Formula & Symmetry & System & Theory & Result & observed \\
\hline
SiGe & Pmma & ε_biax = +2% in the (010) plane & PBEsol & lowest optical phonon frequency at Γ (imaginary shown as negative) 98.77 cm^-1 & - \\
La2NiO4 & Fmmm & +2.4% biaxial strain in the (110) plane & PET-OMat-S (machine-learned potential) & cell volume per atom 14.0 Å³ per atom & unstrained La2NiO4 (Cmce): volume 13.46 Å³/atom (diffraction) \\
Hf2VRu3As3 & Ima2 & - & PBE & highest spin magnetic moment among all atomic sites 1.270 μ_B & - \\
Cu2SnS3 & Cc & +1.2% biaxial strain in the (001) plane & WC & ΔE vs. the undeformed cell 2.410 meV atom⁻¹; average in-plane stress (σxx + σyy)/2 (tensile > 0) 1.604 GPa & - \\
Al3B3N4Sb2 & Amm2 & - & PBE+D3(BJ) & cell volume per atom 16.1 Å³ per atom & - \\
In3AlN4 & C2/m & +2% uniaxial strain parallel to [001] & GFN1-xTB (tight binding) & cell volume per atom 13.5 Å³ per atom & - \\
Sn2Si3Ge5 & R3m & -2.25% biaxial (11-20) strain at constant perpendicular cell length & PBE & theoretical electronic band gap 0.00 eV & - \\
HfNbAlC & P-6m2 & - & r2SCAN & near-Fermi-level density of states (DOS, window half-width ≈ 0.4 eV) 0.346 states/eV per atom & - \\
PtNi3 & Cmmm & - & MEAM (force field) & cell volume per atom 12.1 Å³ per atom & - \\
ScNb3 & P2/m & -2% uniaxial strain parallel to [100] & PBE & cell volume per atom 19.1 Å³ per atom & - \\
Au3Bi3In2Sn & P3m1 & - & PBE & formation enthalpy -0.12 eV atom⁻¹ & - \\
LiGdGeO4 & Pnma & - & PBE+U & highest spin magnetic moment among all atomic sites 6.840 μ_B & - \\
Ge4Si & Imma & ε_biax = -1% in the (010) plane & PBEsol & cell volume per atom 21.8 Å³ per atom & - \\
Ge5HfN8 & Pm & - & PBE0@PBE & theoretical electronic band gap 3.55 eV & - \\
EuZnSn & Immm & - & r2SCAN+D3(BJ) & near-Fermi-level density of states (DOS, window half-width ≈ 0.2 eV) 0.917 states/eV per atom; near-EF spin polarization 77.94 %; highest spin magnetic moment among all atomic sites 6.523 μ_B & - \\
CdTiO3 & R-3c & - & mBJ & theoretical electronic band gap 3.15 eV & CdTiO3 (phase not stated): band gap 2.8 eV \\